{"compound": "orthorhombic Al2B3N5", "space_group": "Imm2, #44", "system": "Ga at the B position (Ga(B)) (site 2 of 2), sublattice concentration 1/15", "method": "DFT (r2SCAN)", "substitution energy [eV]": 1.4}
{"compound": "hexagonal Ca-Zn-In compound CaZnIn", "space_group": "P-62m, #189", "method": "DFT (PBEsol)", "bulk elastic modulus [GPa]": 47}
{"compound": "rhombohedral Co2MoSi3 (cobalt molybdenum silicide)", "space_group": "R3m, #160", "system": "(11-20) slab, 7.6 Å thick film", "method": "DFT (PBEsol)", "workfunction [eV]": 4.7}
{"compound": "tetragonal ordered AuIn0.5Al1.5", "space_group": "P-4m2, #115", "system": "neutral interstitial Au (Au(i)), 24 atoms/cell", "method": "DFT (PBEsol)", "electronic DOS in a window of about ±0.4 eV centered on the Fermi energy [states/eV per atom]": 0.258}
{"compound": "hexagonal Ti-Ta-Zn compound Ti2TaZn6(10-10) surface", "space_group": "P6/mmm, #191", "system": "6.3 Å thick film", "method": "hybrid DFT (HSE06)", "remark": "doubtful: it includes the strain energy of another functional's geometry", "surface formation energy [J/m2]": 1.7}
{"compound": "La2S2Po", "space_group": "P-3m1", "system": "Bi substituting for Po, 16.7% Bi", "method": "DFT (r2SCAN)", "unit cell dimension a [Å]": 4.753, "unit-cell edge length c [Å]": 8.018, "mean distance between the dopant and its 6 nearest neighbours [Å]": 3.512, "change in average atomic volume [%]": 0.207}
{"compound": "orthorhombic BaSe3 (barium selenide)", "space_group": "Cmcm, #63", "method": "DD-RSH-CAM", "theoretical largest energy gap near the Fermi level [eV]": 1.478, "theoretical E_gap (HOMO-LUMO) [eV]": 1.478, "measured": "BaSe3 (P-421m): band gap 1.6 eV (powder, optical absorption edge)"}
{"compound": "YbRh2Si2", "space_group": "I4/mmm", "method": "DFT (r2SCAN)", "unit cell dimension a [Å]": 4.042, "measured": "a = 4.011, c = 9.861 Å (X-ray powder diffraction)"}
{"compound": "Ba2GeO2Te2", "space_group": "P21/m", "system": "neutral Ge interstitial, 28-atom cell, from the pure elements", "method": "hybrid DFT (HSE06)", "remark": "doubtful: it includes the strain energy of another functional's geometry", "defect formation energy [eV]": 2.9}
{"compound": "orthorhombic AgInTeSe", "space_group": "I212121, #24", "method": "DFT (r2SCAN)", "isotropic shear modulus μ (Hill approximation) [GPa]": 13.74, "Hill-averaged Young's modulus [GPa]": 37.44, "mixing enthalpy with respect to I-42d AgInTe2 and I-42d AgInSe2 [meV atom⁻¹]": 11.86, "isotropic Poisson ratio (VRH)": 0.362, "vL (polycrystal) [km s⁻¹]": 3.323, "aggregate shear-wave velocity VS [km s⁻¹]": 1.545}
{"compound": "cubic Ti-Ta-Mo-Rh compound TiTaMoRh(110) surface", "space_group": "F-43m, #216", "system": "4.4 Å thick film", "method": "DFT (r2SCAN)", "electronic DOS in a window of about ±0.2 eV centered on the Fermi energy [states/eV per atom]": 0.710}
{"compound": "monoclinic Pb2CdO2I2", "space_group": "C2/m, #12", "method": "r2SCAN+rVV10", "average layer-to-layer distance [Å]": 7.056}
{"compound": "orthorhombic Y-Ir compound Y3Ir(100) surface", "space_group": "Pnma, #62", "system": "3.6 Å thick film", "method": "r2SCAN+SOC", "remark": "doubtful: it includes the strain energy of another functional's geometry", "surface formation energy [J/m2]": 1.3}
{"compound": "monoclinic Hf4Nb2Al3C3 (hafnium niobium aluminum carbide)", "space_group": "C2/c, #15", "system": "neutral C antisite on the Al site (C(Al)) (site 1 of 2), 24-atom cell, μi = μi(pure element)", "method": "optB88-vdW", "remark": "doubtful: it includes the strain energy of another functional's geometry", "defect formation energy [eV]": 2.9}
{"compound": "triclinic FrCs3H4O4", "space_group": "P1, #1", "method": "DFT (PBEsol)", "V/N [Å³ per atom]": 18}
{"compound": "monoclinic WReS4 (tungsten rhenium sulfide)", "space_group": "Cm, #8", "system": "sheet, 1-layer", "method": "rev-vdW-DF2", "workfunction [eV]": 4.6}
{"compound": "NiAs-type VS", "space_group": "P63/mmc", "method": "DFT (PBEsol)", "electronic DOS in a window of about ±0.4 eV centered on the Fermi energy [states/eV per atom]": 0.758}
{"compound": "YZrCo2", "space_group": "P4/mmm", "method": "DFT (PBEsol)", "remark": "without LO-TO splitting", "highest-frequency Γ mode without LO–TO splitting [cm^-1]": 214}
{"compound": "FeSi", "system": "(110) film, about 14 Å thick, with Mn for the outermost Fe", "method": "rev-vdW-DF2", "theoretical electronic band gap [eV]": 0.0}
{"compound": "orthorhombic FrHPo", "space_group": "Amm2, #38", "system": "S at the Po position (S(Po)), sublattice concentration 1/12", "method": "DFT (r2SCAN)", "substitution energy [eV]": 0.3}
{"compound": "M-type GdTaO4", "method": "DFT (PBEsol)", "V/N [Å³ per atom]": 12, "measured": "GdTaO4 (P2/c): volume 12.61 Å³/atom (diffraction)"}
{"compound": "monoclinic KRb5Au2Br4 (potassium rubidium gold bromide)", "space_group": "C2/m, #12", "method": "hybrid DFT (HSE06)", "density [g/cc]": 3.839, "average nearest-neighbor distance ⟨dNN⟩ [Å]": 3.445, "unit cell dimension a [Å]": 8.547, "lattice parameter b [Å]": 14.84, "unit-cell edge length c [Å]": 8.546, "∠(a, c) of the conventional cell [degrees]": 109.7}
{"compound": "Co4PdAl5", "space_group": "P4/mmm", "system": "(101) surface, 8.3 Å film", "method": "DFT (r2SCAN)", "net spin moment [Bohr magnetons per atom]": 0.3}
{"compound": "trigonal MgZn2SSe2(11-20) surface", "space_group": "P3m1, #156", "system": "4.0 Å thick film", "method": "DFT (PBEsol)", "theoretical electronic band gap [eV]": 2.6}
{"compound": "trigonal Ti6Ge2Si", "space_group": "P31m, #157", "system": "As at the Si position (As(Si)), sublattice concentration 1/6", "method": "DFT (LDA)", "electronic DOS in a window of about ±0.4 eV centered on the Fermi energy [states/eV per atom]": 0.719}
{"compound": "rhombohedral RhFeNi2O6 (rhodium iron nickel oxide)", "space_group": "R3, #146", "method": "optB86b-vdW+U", "remark": "doubtful", "maximum atom-resolved spin moment [Bohr magnetons]": 4.111}
{"compound": "monoclinic Hf2VSnS8 (hafnium vanadium tin sulfide)", "space_group": "P2/m, #10", "method": "r2SCAN+D3(BJ)", "V/N [Å³ per atom]": 22}
{"compound": "Au12Ge", "space_group": "Im-3", "system": "(001) surface, 11.5 Å film", "method": "DFT (r2SCAN)", "average nearest-neighbor distance ⟨dNN⟩ [Å]": 2.731, "z_max − z_min of the slab's atomic positions [Å]": 10.28, "smallest interatomic separation [Å]": 2.505}
{"compound": "Co3PdNi", "space_group": "Cmcm", "system": "(010) surface, 11.2 Å film", "method": "r2SCAN+rVV10", "net spin moment [Bohr magnetons per atom]": 1.3}
{"compound": "Sr2CdO3", "space_group": "P-3m1", "method": "DFT (r2SCAN)", "V/N [Å³ per atom]": 16}
{"compound": "tetragonal Ti2VO6 (titanium vanadium oxide)", "space_group": "P42/mnm, #136", "system": "neutral Ti vacancy (Vac(Ti)), 36 atoms/cell", "method": "DFT (PBEsol)", "theoretical largest energy gap near the Fermi level [eV]": 1.327, "theoretical E_gap (HOMO-LUMO) [eV]": 1.327}
{"compound": "NbAu2", "space_group": "P6/mmm", "system": "Cr substituting for Nb, 1 in 9", "method": "r2SCAN+rVV10", "remark": "doubtful", "substitution energy [eV]": 1.0}